DFT results

GGA-PBEsol predicts that Sc4CSeS2 (space group P2/m) has a volume of 16.6 Å³/atom. HSE predicts that Ca₂HfZrN₄ (space group P2/m) has a volume of 13.1 Å³/atom. PET-MAD-S 1.6 (machine-learned potential) gives Pd₆Ag₂B (space group Fm-3m) a volume of 14.8 Å³/atom. HSE predicts that PbIn₄P₄Se (space group R3m) has a volume of 28.0 Å³/atom. r2SCAN+rVV10 predicts that Sc2MoAl5 (space group I4mm) has a volume of 16.9 Å³/atom. rev-vdW-DF2 gives Na₂YBiO₄ (space group P2/m) (P = 5 GPa) a volume of 13.7 Å³/atom. SevenNet-l3i5 (machine-learned potential) gives MgCdZn2O4 (space group I-42m) a volume of 13.4 Å³/atom. r²SCAN gives Ca₂AgAu₃In₂ (space group P-4m2) a volume of 21.3 Å³/atom. OFR2 gives WNi4 (space group I4/m) a volume of 11.3 Å³/atom. In experiments on it, the volume is 11.67 Å³/atom (diffraction). PET-OMAD-S (machine-learned potential) gives Ba₂La₂TeS₃ (space group Cm) a volume of 29.6 Å³/atom. optB88-vdW gives TiMoN (space group P4/nmm) a volume of 12.0 Å³/atom. HSE predicts that AuB (space group P4/nmm) has a volume of 12.2 Å³/atom. r²SCAN gives MgHgZn2Te4 (space group I-4) a volume of 31.4 Å³/atom. MACE-MPA-0 (machine-learned potential) gives Zn₇S₂Se₂Te₃ (space group C2/m) a volume of 21.7 Å³/atom. optB88-vdW gives Hf2InN (space group P63/mmc) a volume of 16.9 Å³/atom. MACE-MPA-0 (machine-learned potential) predicts that Ba₃SrTa₂O₉ (space group P-3m1) has a volume of 16.1 Å³/atom. Measurements on Ba3SrTa2O9 (P63/mmc) find a volume of 16.34 Å³/atom (diffraction).